We ran DFT-PBE on Cd2SeTe in R3m and found that its lowest q = 0 optical phonon frequency ν_opt (minus sign if imaginary) is 30.48 cm-1.
When Sn4S5Se3 in P3m1 (+0.8% biaxial strain parallel to (0001)) is calculated with PBE+D3(BJ) (remark: doubtful), the hole effective mass m_h* harmonically averaged over directions is 0.653 m_0.
When a two-dimensional (2D) nanosheet of cadmium dibromide (cell parameters taken from CdCl2) is calculated with DFT-PBEsol, the electron affinity (EA) is 3.57 eV.
We ran DFT (LDA) on a two-dimensional (2D) nanosheet of molybdenum(IV) telluride (uniaxially strained in-plane by +1.5%, normal to a shortest lattice vector) and found that its ⟨d_NN⟩ is 2.689 angstrom, its thickness d from the bottommost to the topmost atom is 3.573 angstrom, its shortest bond length from Mo to its first coordination sphere is 2.689 angstrom, its largest Mo–ligand distance in the first coordination shell is 2.699 angstrom and its in-plane strain perpendicular to the loading direction is -0.303 %.
We ran PET-OMat-S (machine-learned potential) on FeCoB2 in I-4m2 (+1% uniaxial strain along [100], other dimensions held) and found that its E_strained − E_unstrained is 0.931 meV per atom and its uniaxial stress σ (positive in tension) is 3.792 GPa.
We ran DFT-PBE on Sn3Ge3Si4 in Imm2 and found that its a is 4.140 angstrom, its b-axis lattice constant is 4.178 angstrom, its c is 29.73 angstrom, its density is 4.433 g/cc, its ⟨d_NN⟩ is 2.510 angstrom and its shortest bond length from Sn to its first coordination sphere is 2.594 angstrom.
We ran DFT-PBEsol on a two-dimensional (2D) nanosheet of WSSe (biaxial strain ε_∥ = +1.5%) and found that its theoretical band gap is 1.59 eV.
When gallium monophosphide is calculated with DFT-PBEsol (remark: without LO-TO splitting), the highest Γ-point phonon frequency is 358 cm-1. Measurements on it find a highest zone-centre phonon of 364.8 cm⁻¹ (far-infrared ellipsometry).
When Ca3In2As4 in Pnnm (-1.5% biaxial strain parallel to (010)) is calculated with HSEsol, the theoretical smallest valence-to-conduction band gap at the same k-point is 0.873 eV.
We ran PET-OMat-S (machine-learned potential) on Ni3Ag3GaBi in Pmm2 (pressure: 2.5 GPa) and found that its volume is 16.6 Å3/atom.
When InSbTe3 in R3m (uniaxially strained by +2% along [11-20]) is calculated with PBE+D3(BJ), the average transverse strain is -0.720 %.
We ran MACE-MPA-0 (machine-learned potential) on Fe2Mn in I4/mmm and found that its c44 is 132.8 GPa, its Hill-averaged Poisson ratio is 0.218, its longitudinal sound velocity v_l (polycrystalline) is 4.713 km s⁻¹, its S-wave velocity of the polycrystalline material is 2.830 km s⁻¹ and its Debye temperature from elastic wave velocities is 419.7 K.
When ideal β-cristobalite germanium(IV) oxide in Fd-3m (+2% biaxial strain parallel to (110)) is calculated with DFT-PBEsol, the density is 2.648 g/cc, the ⟨d_NN⟩ is 1.745 angstrom, the shortest bond length from Ge to its first coordination sphere is 1.741 angstrom, the largest Ge–ligand distance in the first coordination shell is 1.754 angstrom and the (110) out-of-plane strain is -2.049 %. When unstrained GeO2 (phase not stated) is measured, the density is 4.25 g/cm³.
When boron monophosphide in P-6m2 is calculated with DFT-PBEsol, the volume is 10.2 Å3/atom. Experiment gives BP (F-43m) a volume of 11.68 Å³/atom (diffraction).
When Rb2NaV3F12 in R-3m is calculated with PBE+U, the volume is 16.9 Å3/atom.
When MgZnW2O8 in P2 (uniaxially strained by +1% along [001]) is calculated with DFT-PBEsol, the electron effective mass m* is 1.91 m_0.